{"formula": "Zr3Bi2Ga", "sg": "No. 63", "xc": "PET-OMAD-S (machine-learned potential)", "remark": "without LO-TO splitting", "maximum zone-center phonon frequency (no LO-TO splitting) [1/cm]": 210}
{"formula": "HfPdPb", "sg": "No. 62", "xc": "PET-OMat-S (machine-learned potential)", "remark": "without LO-TO splitting", "maximum zone-center phonon frequency (no LO-TO splitting) [1/cm]": 169}
{"formula": "Mg3ZnHg2S4Se2", "sg": "No. 1", "xc": "PET-OMAD-S (machine-learned potential)", "remark": "without LO-TO splitting", "maximum zone-center phonon frequency (no LO-TO splitting) [1/cm]": 351}
{"formula": "Y3Ga2PbGe", "sg": "Cm", "xc": "PET-OMAD-S (machine-learned potential)", "remark": "without LO-TO splitting", "maximum zone-center phonon frequency (no LO-TO splitting) [1/cm]": 262}
{"formula": "CdHg3Zn3Se7", "sg": "No. 160", "xc": "PET-MAD-S 1.6 (machine-learned potential)", "remark": "without LO-TO splitting", "maximum zone-center phonon frequency (no LO-TO splitting) [1/cm]": 226}
{"formula": "Fe2Co2Pt5Au3", "sg": "No. 8", "xc": "EAM (force field)", "remark": "without LO-TO splitting", "maximum zone-center phonon frequency (no LO-TO splitting) [1/cm]": 212}
{"formula": "ScPt2Pb", "sg": "No. 63", "xc": "DFT-PBEsol", "remark": "without LO-TO splitting", "maximum zone-center phonon frequency (no LO-TO splitting) [1/cm]": 247}
{"formula": "C12H12O4", "sg": "C2/m", "case": "at 1.5 GPa", "xc": "rVV10", "remark": "without LO-TO splitting", "maximum zone-center phonon frequency (no LO-TO splitting) [1/cm]": 3119}
{"formula": "CoAg2Cu2", "sg": "No. 139", "xc": "EAM (force field)", "remark": "without LO-TO splitting", "maximum zone-center phonon frequency (no LO-TO splitting) [1/cm]": 245}
{"formula": "InSbSe2", "sg": "P4/mmm", "xc": "MACE-MPA-0 (machine-learned potential)", "remark": "without LO-TO splitting", "maximum zone-center phonon frequency (no LO-TO splitting) [1/cm]": 115}
{"formula": "CS2", "sg": "No. 136", "case": "at 2 GPa", "expt.": "CS2 (Cmce) at ambient pressure: highest zone-centre phonon 1530 cm⁻¹ (ATR infrared)", "xc": "rVV10", "remark": "without LO-TO splitting", "maximum zone-center phonon frequency (no LO-TO splitting) [1/cm]": 1480}
{"formula": "Mg2FeH6", "sg": "No. 225", "case": "+4.5% shear strain between [110] and [001]", "expt.": "unstrained Mg2FeH6 (Fm-3m): highest zone-centre phonon 1873 cm⁻¹ (Raman and inelastic neutron scattering)", "xc": "MACE-MPA-0 (machine-learned potential)", "remark": "without LO-TO splitting", "maximum zone-center phonon frequency (no LO-TO splitting) [1/cm]": 1910}